Computed values

With LDA, we obtain for HfSeTe3Zr [P3m1, no. 156] (2/2 superlattice) a calculated band-gap energy of 0.0 eV.
In experiments on HgS (trigonal), the band gap is 2.0 eV (approximate value). Calculations on wurtzite HgS [P63mc] with PBE yield a calculated band-gap energy of 0.0 eV.
With PBEsol, we obtain for CHf2N [P4/mmm, no. 123] (1/1 superlattice) a calculated band-gap energy of 0.0 eV.
Calculations on CoNi3Si8 [C2/m, no. 12] with PBE yield a calculated band-gap energy of 0.0 eV.
Calculations on a nanosheet of GaSe (bilayer, 180° twist, Se on top of Ga) with r²SCAN yield a calculated band-gap energy of 2.0 eV.
With HSE06@PBE, we obtain for a nanosheet of AsSbSe2Te (bilayer, 180° twist, Se on top of As) a calculated band-gap energy of 0.8 eV.
With PBE, we obtain for Br2CsRb [P4/mmm, no. 123] (4/4 superlattice) a calculated band-gap energy of 3.9 eV.
In experiments on O3SrTi (Pm-3m), the band gap is 3.2 eV (298 K). Calculations on tausonite (O3SrTi) with GW (G₀W₀@PBEsol) yield a calculated band-gap energy of 3.4 eV.
Calculations on Fe2NbRu2Sc2Ta [P4mm, no. 99] (1/1 superlattice) with LDA yield a calculated band-gap energy of 0.0 eV.
With PBE+D3(BJ), we obtain for a nanosheet of BiSbSe3 (bilayer, parallel stacking, Se above subsurface Se) a calculated band-gap energy of 0.4 eV.
Experiment gives Mo0.5W0.5Se2 (monolayer, P63/mmc) an optical gap of 1.63 eV (monolayer, 12 K, photoluminescence). Calculations on MoSe4W [P-6m2, no. 187] with GW (G₀W₀@PBE) (remark: doubtful) yield a calculated band-gap energy of 1.3 eV.
Calculations on Ag2BiLi4Sb [P-4m2, no. 115] (3/3 superlattice) with PBEsol yield a calculated band-gap energy of 0.0 eV.
Calculations on a nanosheet of Se2Sn (180°-twisted bilayer, Se-on-Se stacking) with LDA yield a calculated band-gap energy of 0.5 eV.
Calculations on AgAuCuIn [Pmm2, no. 25] (2/2 superlattice) with r²SCAN yield a calculated band-gap energy of 0.0 eV.
Calculations on PbSSnTe [R3m, no. 160] with B3PW91 yield a calculated band-gap energy of 1.0 eV.
Calculations on AlAs2GaIn2P2 [Pmm2, no. 25] (1/1 superlattice) with LDA yield a calculated band-gap energy of 0.7 eV.
As measured, CuGaO2 (delafossite) has an optical gap of 3.6 eV (direct absorption edge). With HSE06, we obtain for 2H-CuGaO2 [P63/mmc, no. 194] a calculated band-gap energy of 2.2 eV.
Calculations on a nanosheet of Bi2SeTe2 with HSE06@PBE yield a calculated band-gap energy of 1.6 eV.
In experiments on CoTe2 (Pnnm), the band gap is 0 eV (a metal, no gap). Calculations on 1T-CoTe2 with AM05 yield a calculated band-gap energy of 0.0 eV.
With HSE06@PBE, we obtain for cubic Br3CsPb a calculated band-gap energy of 2.3 eV.
Calculations on a sheet of SnS2 (two layers, turned 180°, S over S) with LDA (VWN) yield a calculated band-gap energy of 1.3 eV.
Calculations on a sheet of WSeTe (two layers, turned 180°, Se over W) with HSE03 yield a calculated band-gap energy of 1.0 eV.
Calculations on a sheet of InS (two layers, parallel, S over S) with HSE06@PBE yield a calculated band-gap energy of 2.3 eV.
As measured, PdSi (Pnma) has a band gap of 0 eV (B31, a metal, no gap). With optB88-vdW, we obtain for MnP-type PdSi [Pnma, no. 62] a calculated band-gap energy of 0.0 eV.
With PBE0@PBE, we obtain for Cs2Sn2IBr4Cl [P4/mmm] (2 + 2 superlattice) a calculated band-gap energy of 1.8 eV.
Calculations on AlAsGaP [R3m, no. 160] with PBE0 yield a calculated band-gap energy of 2.6 eV.
Calculations on Hf2S2SeTe [P3m1, no. 156] with r²SCAN yield a calculated band-gap energy of 0.0 eV.
Calculations on Br2Cs2GeI4Sn [Pmmm, no. 47] (1/1 superlattice) with PBEsol yield a calculated band-gap energy of 0.9 eV.
With GW (G₀W₀@PBE), we obtain for HfS4Zr [P-3m1, no. 164] (1/1 superlattice) (remark: doubtful: differences from other cells or methods may come from unequal k-meshes, smearings or other settings) a calculated band-gap energy of 1.6 eV.
Calculations on InO3Sc [P63/mmc, no. 194] with HSEsol yield a calculated band-gap energy of 3.8 eV.
With PBE+D3(BJ), we obtain for a sheet of WS2 (two layers, parallel, S over W) a calculated band-gap energy of 1.4 eV.
Calculations on a nanosheet of O3PV with PBE (remark: doubtful: a missing or small moment may come from starting with too little spin, or none) yield a calculated band-gap energy of 0.2 eV.